Simulation summary

Mg4CdTe5 in P3m1 by r2SCAN+rVV10 → atomic volume 34 Å³/atom
Li4SrP2 in R-3m by r2SCAN → atomic volume 18 Å³/atom
Tb2CoGa8 in P4/mmm by r2SCAN → atomic volume 18 Å³/atom
orthorhombic LaScO3 by r2SCAN → atomic volume 13 Å³/atom; vs measured: volume = 13.31 Å³/atom (diffraction)
Si by r2SCAN → atomic volume 20 Å³/atom; vs measured: volume = 20.02 Å³/atom (298 K, diffraction)
AuAsS in Pca21 by r2SCAN+rVV10 → atomic volume 22 Å³/atom
BeVS3 in Cmc21 by r2SCAN → atomic volume 23 Å³/atom
Dy4MgS7 in C2/m by r2SCAN+rVV10 → atomic volume 22 Å³/atom
SrHf(BO3)2 in R-3 by r2SCAN → atomic volume 12 Å³/atom
HfTaN in P3m1 by r2SCAN → atomic volume 14 Å³/atom
(CH3NH3)2CdI4 in Cmce by HSE06+D3 → atomic volume 17 Å³/atom
Zr4SiC3 in Cmcm by r2SCAN → atomic volume 14 Å³/atom
AgBiTe2 in R-3m by rev-vdW-DF2 → atomic volume 29 Å³/atom; vs measured: AgBiTe2 (P-3m1): volume = 29.89 Å³/atom (diffraction)
HgGa2Se2 in R-3m by rev-vdW-DF2 → atomic volume 27 Å³/atom
geikielite (MgTiO3) in R-3 by PBE0 → atomic volume 10 Å³/atom; vs measured: volume = 10.26 Å³/atom (diffraction)
ZnO in F-43m by r2SCAN+rVV10 → atomic volume 12 Å³/atom; vs measured: ZnO (P63mc): volume = 11.90 Å³/atom (293 K, diffraction)